wurtzite BeO in P6<sub>3</sub>mc, (10-10) plane strained biaxially by -2% by MS-B86bl => calculated smallest valence-to-conduction band gap at the same k-point 8.179 eV; vs experiment: unstrained BeO (wurtzite, P63mc): band gap 10.6 eV
cubic NaSrBi in F-43m by DFT-HSE06 => calculated smallest valence-to-conduction band gap at the same k-point 1.464 eV
monoclinic CsKSn<sub>2</sub>O<sub>3</sub> in C2 by DFT-HSE06 => calculated smallest valence-to-conduction band gap at the same k-point 2.135 eV
tetragonal AgCuTl<sub>2</sub>Te<sub>4</sub> in I-4 by HISS+SOC (remark: doubtful: the gap is so narrow that the bands may be crossed or inverted) => calculated smallest valence-to-conduction band gap at the same k-point 0.106 eV
cubic K<sub>6</sub>OTe<sub>2</sub> in Fm-3m by DFT-HSE06 => calculated smallest valence-to-conduction band gap at the same k-point 2.102 eV, directional harmonic mean hole mass ⟨1/m<sub>h</sub>*⟩⁻¹ 0.771 m_0
tetragonal LiCuSc<sub>2</sub>Se<sub>4</sub> in I-42m by DFT-HSE06 => calculated smallest valence-to-conduction band gap at the same k-point 2.659 eV
NiAs-type MgTe in P63/mmc by QSGW => calculated smallest valence-to-conduction band gap at the same k-point 3.433 eV; vs experiment: MgTe (F-43m): band gap 3.5 eV (quoted in the Experimental column of Table 1)
monoclinic SrZrP<sub>2</sub>O<sub>8</sub> in C2/m by PBE0+SOC => calculated smallest valence-to-conduction band gap at the same k-point 6.742 eV
stannite Ag<sub>2</sub>CdSnS<sub>4</sub> by B1WC => calculated smallest valence-to-conduction band gap at the same k-point 1.203 eV
orthorhombic Mg<sub>3</sub>Hf<sub>2</sub>TiIr<sub>3</sub>Al<sub>3</sub> in Imm2, (001) plane strained biaxially by -0.75% by DD-PBE0 => calculated smallest valence-to-conduction band gap at the same k-point 1.553 eV
SiCN2 in Pmn21, +2% biaxial strain in the (001) plane by DFT-PBEsol => calculated smallest valence-to-conduction band gap at the same k-point 1.937 eV
cubic CaF<sub>2</sub>, +2% [110] uniaxial strain, lateral dimensions fixed by WC => calculated smallest valence-to-conduction band gap at the same k-point 7.371 eV; vs experiment: unstrained CaF2 (fluorite, Fm-3m): smallest direct gap 11.7 eV (single crystal, Γ15-Γ1 interband transition, above exciton peak, reflection spectra)
orthorhombic Ba<sub>2</sub>PbF<sub>6</sub> in Immm, (010) plane strained biaxially by -0.8% by LDA (VWN) => calculated smallest valence-to-conduction band gap at the same k-point 5.135 eV
orthorhombic KNa<sub>2</sub>AuSe<sub>2</sub> in Pnnm by r2SCAN50+SOC => calculated smallest valence-to-conduction band gap at the same k-point 5.876 eV
monoclinic Ga<sub>2</sub>AlAsS<sub>3</sub> in Cm by TPSSh => calculated smallest valence-to-conduction band gap at the same k-point 1.762 eV
rhombohedral InAl<sub>4</sub>N<sub>5</sub> in R-3m, pressure: 4 GPa by DFT-r2SCAN => calculated smallest valence-to-conduction band gap at the same k-point 3.973 eV; vs experiment: Al0.8In0.2N (alloy, P63mc): band gap 4.24 eV (film, along c, 300 K, spectroscopic ellipsometry)
monoclinic CdP<sub>4</sub> in P2<sub>1</sub>/c, in the unit cell of MgP<sub>4</sub> by HLE16 => calculated smallest valence-to-conduction band gap at the same k-point 1.267 eV; vs experiment: unstrained CdP4 (monoclinic, P21/c): optical gap 1.0 eV (polycrystal, 300 K, optical absorption edge)
orthorhombic RbAuS in Cmcm, in the unit cell of CsAuS by DFT-HSE06 => calculated smallest valence-to-conduction band gap at the same k-point 2.938 eV
tetragonal GaAl<sub>4</sub>P<sub>5</sub> in I-4 by LAK => calculated smallest valence-to-conduction band gap at the same k-point 2.839 eV
rhombohedral Na<sub>2</sub>PbCdCl<sub>6</sub> in R3, +1.5% [1-100] uniaxial strain, lateral dimensions fixed by GW (G0W0 from HSE06) => calculated smallest valence-to-conduction band gap at the same k-point 6.116 eV
chalcopyrite MgSiN<sub>2</sub> in I-42d by DFT-HSE06 => calculated smallest valence-to-conduction band gap at the same k-point 5.004 eV; vs experiment: MgSiN2 (Pna21): smallest direct gap 6.35 eV (film, optical transmittance)
orthorhombic B<sub>5</sub>N<sub>3</sub>PAs in Imm2, pressure: 6 GPa by PBE0 => calculated smallest valence-to-conduction band gap at the same k-point 1.984 eV
rhombohedral CdZn<sub>3</sub>S<sub>3</sub>Se in R3m, +3% [0001]/[11-20] shear strain by B3PW91 => calculated smallest valence-to-conduction band gap at the same k-point 2.636 eV
monoclinic Rb<sub>2</sub>ZrCl<sub>2</sub>I<sub>4</sub> in C2/m by r2SCAN+D3(BJ)-ATM+SOC => calculated smallest valence-to-conduction band gap at the same k-point 2.238 eV